Formula; Symmetry; System; lab value; Functional; Remark; Result
Li2MgZn; Fm-3m; -; -; PET-OMAD-S (machine-learned potential); -; "G_Hill 15.86 GPa; modulus of elasticity (Hill average) 40.75 GPa; elastic stiffness c11 37.36 GPa; elastic stiffness c12 28.65 GPa; elastic stiffness c44 34.70 GPa; νH 0.285"
AuBiO2; P21/m; -; -; PBEsol; -; "lattice constant a 6.400 Å; b 3.626 Å; c-axis length 6.595 Å; crystallographic density Dx 10.62 g cm⁻³; nearest-neighbor distance averaged over all atoms 2.060 Å; interaxial angle β in the conventional cell 116.5 °"
Ga2B2P3Sb; R3m; -; -; MACE-MPA-0 (machine-learned potential); -; atomic volume 17.9 Å^3/atom
VCrW; I4mm; -; -; optB86b-vdW; -; "N(E) within ~0.2 eV of EF 0.472 states/eV per atom; mean Fermi velocity ⟨vF⟩ 6.137 10⁵ m/s"
HfTi2Fe3Al6; Imm2; -; -; PET-OMat-S (machine-learned potential); -; formation energy -0.34 eV atom⁻¹
Zn6TiO8; Fm-3m; -; -; r2SCAN; without LO-TO splitting; highest Γ-point phonon frequency 631 cm-1
TiRhCuGa; F-43m; +2.4% biaxial strain in the (111) plane, other dimensions held; -; r2SCAN+rVV10; -; "N(E) within ~0.2 eV of EF 0.768 states/eV per atom; mean Fermi velocity ⟨vF⟩ 3.011 10⁵ m/s; E_strain 19.43 meV/atom; average in-plane normal stress (+ tensile, − compressive) 8.948 GPa"
FePt2Ni; P4/mmm; +1% biaxial strain in the (001) plane; -; EAM (force field); -; atomic volume 12.7 Å^3/atom
AuNCO; Cmcm; on the lattice of AgNCO; -; HLE17; -; calculated VBM–CBM gap 1.55 eV
ZrIr2In; Pmmm; -; -; PBEsol; -; "wavenumber of the lowest-lying optical phonon at the Brillouin zone centre (negative if imaginary) 99.46 cm-1; λe-ph 0.273; electron mean free path at room temperature 17.05 nm"
In4AlPAs4; Imm2; -; -; SOGGA11; without LO-TO splitting; highest Γ-point phonon frequency 334 cm-1
Sc2In3GaN6; C2/m; -; -; PBEsol; -; static dielectric constant κ 52.7
Ca2RhCuGa; Imm2; at 0.5 GPa; -; PET-OMat-S (machine-learned potential); without LO-TO splitting; highest Γ-point phonon frequency 221 cm-1
Mg3AuAg2; P4/mmm; -; -; MS-PBEl; -; atomic volume 17.9 Å^3/atom
Mg2InAl3O8; R-3m; -; -; evGW0@r2SCAN; -; calculated VBM–CBM gap 6.20 eV
TeSe2; C2; -2.25% biaxial strain in the (010) plane, other dimensions held; -; PET-OMAD-S+D3(BJ) (machine-learned potential); doubtful: it relaxed to a cell whose proportions differ from the given one's by over 8%; "E_strain -5.218 meV/atom; average in-plane normal stress (+ tensile, − compressive) -2.615 GPa"
BaCaLa2Ir; P4/mmm; -; -; PBEsol; -; atomic volume 36.9 Å^3/atom
rock-salt YSe; Fm-3m; -; -; LDA; -; N(E) within ~0.4 eV of EF 0.433 states/eV per atom
VRhGe; F-43m; -; -; HSE06; -; atomic volume 15.7 Å^3/atom
Ba2LaNbO6; I4/m; -; -; WC; doubtful: it includes the strain energy of another functional's geometry; formation energy -3.07 eV atom⁻¹
zinc-blende ZnS; F-43m; -2% biaxial strain in the (110) plane; unstrained ZnS (β, F-43m): band gap = 3.6 eV (0 K); HSE06; -; calculated lowest direct bandgap 3.402 eV
CeCuGe; P63/mmc; -; -; PBEsol; -; wavenumber of the lowest-lying optical phonon at the Brillouin zone centre (negative if imaginary) 58.68 cm-1
BaLaS2F; P4/nmm; -; -; vdW-DF-cx; -; atomic volume 25.3 Å^3/atom
AcLuTe3; Cmcm; -; -; r2SCAN; -; hole effective mass (harmonic mean over directions) 0.359 m_0
TiCu3; I4/mmm; on the lattice of TiAl3; -; r2SCAN-L; -; magnetic moment 0.19 μ_B/atom
RbCaAs; P4/nmm; -; -; PBEsol; -; static dielectric constant κ 12.8
Na3CrH6; R-3; -; -; B3PW91; -; atomic volume 11.5 Å^3/atom
TiPtS2Se2; P-3m1; at 3 GPa; -; HSE06+D3(BJ); -; wavenumber of the lowest-lying optical phonon at the Brillouin zone centre (negative if imaginary) 55.61 cm-1
rock-salt GaAs; Fm-3m; -; GaAs (F-43m): volume = 22.59 Å³/atom (diffraction); PBEsol; -; atomic volume 18.7 Å^3/atom
Ga2Al2P3Sb; C2; on the lattice of Ga2Al2As3Sb; -; HSE06; -; wavenumber of the lowest-lying optical phonon at the Brillouin zone centre (negative if imaginary) 101.6 cm-1
TaRhPt2; P4/mmm; -; -; r2SCAN; without LO-TO splitting; highest Γ-point phonon frequency 197 cm-1
ZrTi2GeO8; I-4; on the lattice of Hf2ZrGeO8; -; PBEsol0; -; calculated VBM–CBM gap 4.60 eV